Calculated properties

Rb4SnP2 (R-3m)
functional: optB88-vdW
minimum optical phonon frequency ω_min at the Γ point (imaginary modes negative): -159.4 1/cm

Ba₄SiGeS₄Se₄ (Pm), +1.5% uniaxial strain along [010]
functional: MACE-MPA-0 (machine-learned potential)
mean atomic volume: 30.7 Å3/atom

Al₄InSb₅ (I4̄m2)
functional: r2SCAN+D3(BJ)-ATM
remark: without LO-TO splitting
highest-frequency Γ mode without LO–TO splitting: 339 1/cm

Tl₄NaBr₃I₂ (C2/m)
functional: DFT (PBEsol)
conduction-band effective mass: 0.48 m₀

Y2O2S (C2/c), on the lattice of Bi2O2S
functional: DFT (PBEsol)
remark: without LO-TO splitting
highest-frequency Γ mode without LO–TO splitting: 490 1/cm

SnSi3 (R-3m), on the lattice of GeSi3
functional: r2SCAN meta-GGA
remark: without LO-TO splitting
highest-frequency Γ mode without LO–TO splitting: 551 1/cm

Ru₂LiSi (Fm3̄m), on the lattice of LiCo2Si
functional: r2SCAN meta-GGA
density of electronic states g(E) within roughly 0.2 eV on either side of the Fermi level: 0.710 states/eV per atom
average band velocity magnitude at E_F: 6.766 10⁵ m/s

Mo₂Ti₃Nb₄ (P3̄m1), on the lattice of Nb4W3Mo2
functional: LAK
density of electronic states g(E) within roughly 0.2 eV on either side of the Fermi level: 1.305 states/eV per atom

VCr7 (I4/mmm)
functional: r2SCAN-L
calculated band gap: 0.00 eV

La2Rh4NiPdB2 (I4/mmm), +3% uniaxial strain along [001], other dimensions held
functional: DFT (PBEsol)
minimum optical phonon frequency ω_min at the Γ point (imaginary modes negative): 44.77 1/cm

AlN (P6₃/mmc)
functional: DFT-LDA
remark: without LO-TO splitting
highest-frequency Γ mode without LO–TO splitting: 799 1/cm
observed: AlN (F-43m): highest zone-centre phonon 646 cm⁻¹ (film, infrared spectroscopic ellipsometry)

Ga₄NSb₃ (Pmm2)
functional: HSEsol
calculated band gap: 0.00 eV

MgAuPtAl (F-43m)
functional: r2SCAN+SOC
remark: doubtful: it includes the strain energy of another functional's geometry
enthalpy of formation: -0.72 eV/atom

Ga₄MgO₇ (C2/c)
functional: DFT (PBEsol)
remark: without LO-TO splitting
highest-frequency Γ mode without LO–TO splitting: 772 1/cm

MgCdHgS3 (P3m1)
functional: DFT (PBEsol)
hole effective mass m_h* harmonically averaged over directions: 0.255 m₀
modulus of rigidity (Hill average): 16.92 GPa
Young's modulus (Voigt–Reuss–Hill average): 46.37 GPa
single-crystal elastic constant C11: 89.32 GPa
single-crystal elastic constant C12: 49.28 GPa

SnMg₂SiN₄ (I4̄2m)
functional: PET-OMat-S+D3(BJ) (machine-learned potential)
enthalpy of formation: -0.88 eV/atom

AlPd₅ (C2/m), on the lattice of Pd5Sn
functional: HSE06 hybrid DFT
density of electronic states g(E) within roughly 0.2 eV on either side of the Fermi level: 0.418 states/eV per atom

Al₂Te₅ (I4/m)
functional: HSE06 hybrid DFT
calculated band gap: 1.79 eV

HfH₂SeS (C2/m)
functional: GW (G0W0 from PBEsol)
calculated band gap: 1.73 eV

SnMgF₆ (Fm3̄m)
functional: r2SCAN meta-GGA
calculated minimum vertical band gap: 6.126 eV

orthorhombic ZnSiN₂ (Pna2₁)
functional: MACE-MPA-0 (machine-learned potential)
mean atomic volume: 10.6 Å3/atom

Ir₄LaSrGe₄ (Cmmm)
functional: MACE-MPA-0 (machine-learned potential)
minimum optical phonon frequency ω_min at the Γ point (imaginary modes negative): 63.56 1/cm

Al₄NPAs₂ (P4̄2m), +1% biaxial strain in the (001) plane
functional: TM
E_strain: 1.535 meV/atom
average in-plane stress (σ_xx + σ_yy)/2 (tensile > 0): 1.371 GPa

KNbO3 (R-3)
functional: DFT-LDA
average electronic part of the relative permittivity: 3.847
orientationally averaged refractive index in the long-wavelength limit: 1.962
birefringence (n_e − n_o): -0.351
observed: KNbO3 (Amm2): electronic permittivity 4.5 (single crystal, at 1060 nm, square of refractive index at 1.06 um), refractive index 2.3, size of the birefringence 0.1478 (single crystal)